{"formula": "Cs₂PdH₆ (cesium palladium hydride)", "sg": "#225", "case": "at a pressure of 3 GPa", "xc": "r2SCAN+SOC", "calculated lowest direct band-gap energy E_dir [eV]": 3.510}
{"formula": "Si₃N₂O₃", "sg": "#63", "xc": "HSE", "remark": "doubtful: it relaxed to a cell whose proportions differ from the given one's by over 8%", "aggregate shear-wave velocity V_S [km/s]": 5.853, "Debye temperature from elastic constants [K]": 930.6}
{"formula": "Al₃Ga₂N₃P₂", "sg": "#160", "case": "at a pressure of 2.5 GPa", "xc": "GGA-PBEsol", "remark": "without LO-TO splitting", "highest Γ-point phonon frequency [cm⁻¹]": 703}
{"formula": "Pd₃CuGa₂ intermetallic", "sg": "#123", "xc": "HSE", "D(E) averaged from about 0.2 eV below to about 0.2 eV above E_F [states/eV per atom]": 0.293}
{"formula": "LiHg₂AlSe₄ (lithium mercury aluminum selenide)", "sg": "#82", "case": "+1% (110) biaxial strain", "xc": "GGA-PBEsol", "calculated lowest direct band-gap energy E_dir [eV]": 0.868}
{"formula": "Re2FeAl", "sg": "Pmmm", "xc": "HSE", "magnetization M [μ_B/atom]": 0.70}
{"formula": "ZnHg₂Cu₃ intermetallic", "sg": "#164", "xc": "r2SCAN+SOC", "atomic volume [Å³/atom]": 14.9}
{"formula": "Cu3CdZn2S6", "sg": "P3m1", "xc": "MACE-MPA-0 (machine-learned potential)", "lowest Γ-point phonon frequency excluding acoustic modes (imaginary reported as negative) [cm⁻¹]": 30.13}
{"formula": "RbLiZnO2", "sg": "P3m1", "xc": "TM", "atomic volume [Å³/atom]": 13.5}
{"formula": "In₂TeS", "sg": "#31", "case": "+2% uniaxial deformation along [001], cell otherwise fixed", "xc": "HSE", "calculated lowest direct band-gap energy E_dir [eV]": 1.962}
{"formula": "NiAs-type BaO", "sg": "P63/mmc", "case": "-1.2% uniaxial strain along [1-100]", "xc": "DFT-LDA", "calculated lowest direct band-gap energy E_dir [eV]": 2.420, "experimental value": "unstrained BaO (NaCl type, Fm-3m): smallest direct gap 3.98 eV (single crystal, 2 K, direct gap at X point)"}
{"formula": "SrCuRuGe₂ (strontium copper ruthenium germanide)", "sg": "#119", "xc": "r²SCAN", "c-axis resistivity scaling figure of merit (ρ_0λ) [10⁻¹⁶ Ω m²]": 26.24}
{"formula": "IrAu₃ intermetallic", "sg": "#139", "case": "cell parameters taken from IrPt₃", "xc": "GGA-PBEsol", "in-plane ρλ product [10⁻¹⁶ Ω m²]": 7.902, "c-axis resistivity scaling figure of merit (ρ_0λ) [10⁻¹⁶ Ω m²]": 10.26}
{"formula": "Y₂Pt₃RhAl₂ intermetallic", "sg": "#156", "xc": "r²SCAN", "crystallographic density D_x [g/cm3]": 10.36, "mean NN distance [Å]": 2.670, "unit cell dimension a [Å]": 4.288, "length of lattice vector c [Å]": 9.260, "mean Rh-site bond distance (CN = 11) [Å]": 2.846}
{"formula": "Zr3S2Se4", "sg": "P3m1", "xc": "r2SCAN+rVV10", "effective mass of electrons [mₑ]": 0.56}
{"formula": "tetragonal CHN", "case": "at a pressure of 4.5 GPa", "xc": "PET-OMAD-S+D3(BJ) (machine-learned potential)", "lowest Γ-point phonon frequency excluding acoustic modes (imaginary reported as negative) [cm⁻¹]": 296.6}
{"formula": "VSc₃O₄Br₄", "sg": "#42", "xc": "r2SCAN+D3(BJ)", "magnetization M [μ_B/atom]": 0.17}
{"formula": "NiCo2Sn2", "sg": "P3m1", "xc": "PET-OMat-S (machine-learned potential)", "lowest Γ-point phonon frequency excluding acoustic modes (imaginary reported as negative) [cm⁻¹]": 72.45}
{"formula": "BN (boron nitride)", "sg": "#42", "case": "shear strain of +3.6% between the [001] and [010] directions", "xc": "DD-PBE0", "calculated band gap [eV]": 5.51, "experimental value": "unstrained BN (hexagonal, P63/mmc): band gap 6.4 eV (approximate)"}
{"formula": "Cd3PClI2", "sg": "Pm", "xc": "HSE", "crystallographic density D_x [g/cm3]": 4.480, "mean NN distance [Å]": 2.627, "unit cell dimension a [Å]": 7.366, "lattice constant b [Å]": 4.426, "length of lattice vector c [Å]": 7.476, "conventional-cell β [deg]": 90.54}
{"formula": "TaW2Ru", "sg": "Pm", "xc": "HSE", "heat of formation [eV atom⁻¹]": -0.01}
{"formula": "Ga₂In₃B₂N₇", "sg": "#160", "xc": "r²SCAN", "remark": "doubtful: the gap is so narrow that the bands may be inverted", "reciprocal of the direction-averaged inverse hole effective mass [mₑ]": 0.356}
{"formula": "Ta₄P₄Te₃Se", "sg": "#5", "xc": "HSE", "atomic volume [Å³/atom]": 18.9}
{"formula": "tetragonal zirconia", "case": "shear strain of +3% between the [100] and [001] directions", "xc": "SCAN", "calculated lowest direct band-gap energy E_dir [eV]": 4.698, "experimental value": "ZrO2 (tetragonal, P42/nmc): smallest direct gap 5.87 eV (film, nanostructure, 5 nm layers in Al2O3 nanolaminate, Al2O3 absorption subtracted, optical transmission and reflection)"}
{"formula": "SrSi2", "sg": "P-3m1", "xc": "GGA-PBEsol", "heat of formation [eV atom⁻¹]": -0.42, "experimental value": "SrSi2 (I41/amd): formation enthalpy -120.9 kJ/mol (298 K, Knudsen effusion mass spectrometry and weight loss)"}
{"formula": "La₄CuIn₃ intermetallic", "sg": "#25", "case": "-0.5% axial strain in the [010] direction", "xc": "HISS+SOC", "calculated band gap [eV]": 0.00}
{"formula": "Zr₂CO", "sg": "#166", "xc": "GGA-PBEsol", "room-temperature resistivity [μΩ-cm]": 15.0}
{"formula": "Ag (silver)", "sg": "#225", "case": "-0.8% axial strain in the [111] direction", "xc": "r²SCAN", "calculated band gap [eV]": 0.00, "experimental value": "unstrained Ag (Fm-3m): band gap 0 eV (a metal, no gap)"}
{"formula": "CrAu₅ intermetallic", "sg": "#12", "xc": "rev-vdW-DF2", "remark": "not the ground state", "magnetization M [μ_B/atom]": 0.68}
{"formula": "FeNi₂HgN (iron nickel mercury nitride)", "sg": "#123", "xc": "DFT-LDA", "magnetization M [μ_B/atom]": 0.42}
{"formula": "Zn₂PtPdIr₂Ca₄", "sg": "#8", "xc": "r²SCAN", "atomic volume [Å³/atom]": 20.5}
{"formula": "Sc4As3S", "sg": "Cmmm", "xc": "GGA-PBEsol", "bulk modulus B [GPa]": 96}